DFT results

Formula  Space group  System  Functional  Volume [Å3/atom]  observed
LaKTe2  R3m  -  r2SCAN  39.8  LaKTe2 (R-3m): volume 38.36 Å³/atom (diffraction)
AuCsTe2Se  C2/c  -  PBEsol  34.5  -
GaZn6Y2  P-3m1  -  PET-MAD-S 1.6 (machine-learned potential)  17.7  -
Ga7N2P5  R3m  -  PBEsol  17.5  -
AlCd2  P-62m  -  PBEsol  20.3  -
BiAu4In4Sb3  P-43m  -  AM05  24.9  -
In2Ga3As4P  Cm  -  r2SCAN  24.4  -
HfCo2Ge2  I4/mmm  -  mBEEF  13.8  -
ordered Hf0.5Ti0.5SeTe  P3m1  +1% isotropic strain within the (0001) plane  r2SCAN+rVV10  26.9  -
ZrCaN2  R-3m  under an applied pressure of 12 GPa  M06-SX  12.6  -
ordered In0.5Ga0.5P0.5Sb0.5  Pmm2  -  r2SCAN  27.1  -
NiAs-type titanium arsenide  -  -  MACE-MPA-0 (machine-learned potential)  18.1  -
LaPt3Zn2  P6/mmm  -  SevenNet-0 (machine-learned potential)  18.5  -
RuTiO3  R-3  -  r2SCAN  10.4  -
ordered Ba0.5Ca0.5SeO3  R-3  -  PBEsol  16.5  -
ordered BaS0.5Te0.5  R-3m  -  PBEsol  36.4  -
Mg6Hf2ZrIn3  C2/m  -  PBEsol  20.7  -
KHI2  I4/mcm  -1.5% isotropic strain within the (001) plane  PET-OMat-S (machine-learned potential)  36.3  -
TaTi4C4  I4/m  -  MACE-MPA-0 (machine-learned potential)  11.4  -
Ti2WNbSi4  Pmm2  -  PET-MAD-S 1.6 (machine-learned potential)  15.1  -
AlInS3  C2/m  -  PET-MAD-S 1.6+D3(BJ) (machine-learned potential)  23.0  -
ordered AlP0.5As0.25Sb0.25  Amm2  -0.75% isotropic strain within the (001) plane  LDA  22.4  -
ordered Mg0.125Zn0.875S0.875Se0.125  P3m1  -  PET-OMAD-S (machine-learned potential)  20.0  -
ordered Ga0.5Al0.5P0.25As0.75  Fmm2  -  GFN1-xTB (tight binding)  22.5  -
ordered LiTaSe0.5S1.5  P3m1  -  PET-OMat-S (machine-learned potential)  16.4  -
ordered Mg0.8Zn0.2O  I4/m  -  PET-MAD-S 1.6 (machine-learned potential)  9.3  -
SnMo3S7Se  P3m1  -  vdW-DF-cx  19.1  -
anti-NiAs-type niobium nitride  -  +0.75% axial strain in the [1-100] direction  LDA  10.5  unstrained NbN (P63/mmc): volume 10.55 Å³/atom (diffraction)
Hf2CSb  P63/mmc  -  MS1  17.0  -
CaLi4Sb2  R-3m  -  r2SCAN  21.9  -
Zn2GeTe4  I-42m  -  WC  29.5  -
scandium(III) telluride  P21/m  -  PET-OMat-S (machine-learned potential)  30.7  Sc2Te3 (Fddd): volume 29.41 Å³/atom (298 K, diffraction)